Crystal & Space group & System & Theory & Remark & Result & measured \\
\hline
LaSi & Cmcm & (010) slab & r²SCAN & on (010), with the saddle 0.06 eV below the gas & r²SCAN barrier height Eb for dissociative chemisorption of gaseous N₂ 0.00 eV & - \\
Li₂NiAl & F4̄3m & (210) slab, spin polarization neglected & r²SCAN & - & workfunction 3.3 eV & - \\
α-Na₂MoO₄ & - & - & r2SCAN+U & - & rigidity modulus 33 GPa; Young's modulus 85 GPa & - \\
NbXeF₇ & P2₁/c & - & HSE06 & - & calculated lowest direct bandgap 5.02 eV & - \\
Rb₃Al₂AsSe₃ & Pnma & - & r2SCAN+rVV10 & - & density ρ 3.70 g/cm3; ΔE vs. competing phases 34 meV/atom; cohesion energy 3.53 eV/atom & - \\
Ni₅OF₈ & Immm & (100) slab & the study of adsorption in HSE06+D4 (starting from r2SCAN's structures) & - & E_ads of CO (HSE06+D4) -0.79 eV & - \\
SrNiO3 & Pnma & (012) surface, no spin & r²SCAN & - & surface formation energy 1.4 J m-2 & - \\
TlRhS₂ & R3̄m & - & r2SCAN+rVV10 & - & density ρ 7.74 g/cm3; ΔE vs. competing phases 36 meV/atom; cohesion energy 4.11 eV/atom & - \\
Cr₂GeO₅ & C2/c & - & r²SCAN & - & largest atomic magnetic moment 2.28 Bohr magnetons; volume magnetization μ0M 0.00 T; energy by which FM order is favored over the best competing order -64 meV per magnetic atom & - \\
GdSiS₃ & R3̄ & - & r²SCAN & the magnetic order is undecided & largest atomic magnetic moment 6.98 Bohr magnetons; volume magnetization μ0M 0.65 T; energy by which FM order is favored over the best competing order 0.0 meV per magnetic atom & - \\
Co2ZnGa4Ge & P2 & (111) surface & RPBE & relaxed again to a volume 8% larger than its try's & DFT-RPBE adsorption energy E_ads of H -0.19 eV & - \\
Pd3Pt3Sn2 & P63/mmc & (0001) surface, slab: large & BEEF-vdW, on RPBE's structures & - & energy of adsorption Ead of hydrogen at the BEEF-vdW level -0.46 eV; CO adsorption energy (BEEF-vdW) -1.64 eV; BEEF-vdW adsorption energy difference E_ads(H) − E_ads(CO) 1.18 eV & - \\
calcite-type AlBO₃ & R3̄c & (101̄4) slab, slab: large & the study of adsorption in HSE06+D4 (starting from r2SCAN's structures) & - & E_ads of OH (HSE06+D4) 2.06 eV & - \\
LaRh₃O₆ & C2/m & - & r²SCAN & - & formation enthalpy -1.6 eV/atom & - \\
Sc₂NiRu & Fm3̄m & neutral vacancy on the nickel sublattice (V_Ni), at the Ni-rich extreme & r²SCAN & - & formation enthalpy 1.5 eV & - \\
CeMnGe & P4/nmm & - & r²SCAN & - & largest atomic magnetic moment 3.80 Bohr magnetons; volume magnetization μ0M 0.00 T; abs(P(EF)) 0.00 %; energy by which FM order is favored over the best competing order -126 meV per magnetic atom & ordered moment 3.15 μB (for Mn, 2 K, neutron powder diffraction) \\
LiCd₂AlS₄ & P2₁ & - & r2SCAN+rVV10 & - & net magnetic moment μ 0.0 μB per atom & - \\
Zr₂O₂Te & P3̄m1 & - & r²SCAN & - & net magnetic moment μ 0.0 μB per atom & - \\
Co₄SiSb₂ & P6₃/mmc & - & r²SCAN & - & formation enthalpy -0.1 eV/atom & - \\
MnUO₄ & Imma & - & r2SCAN+U & - & volume per atom 13 Å3/atom & volume 13.06 Å³/atom (diffraction) \\
Zr8Ga3Ge11BiTe & Amm2 & - & r²SCAN & - & volume per atom 19 Å3/atom & - \\
CaO₂ & Pa3̄ & - & HSE06 & - & formation enthalpy -1.9 eV/atom & CaO2 (C11, I4/mmm): formation enthalpy -652.7 kJ/mol (298.15 K) \\
Ti₆Al₂N & I4/mmm & - & r²SCAN & - & formation enthalpy -0.7 eV/atom & - \\
Ta₇Nb₁₂N₂₀ & P6̄m2 & - & PBEsol & - & rigidity modulus 223 GPa; Young's modulus 550 GPa & - \\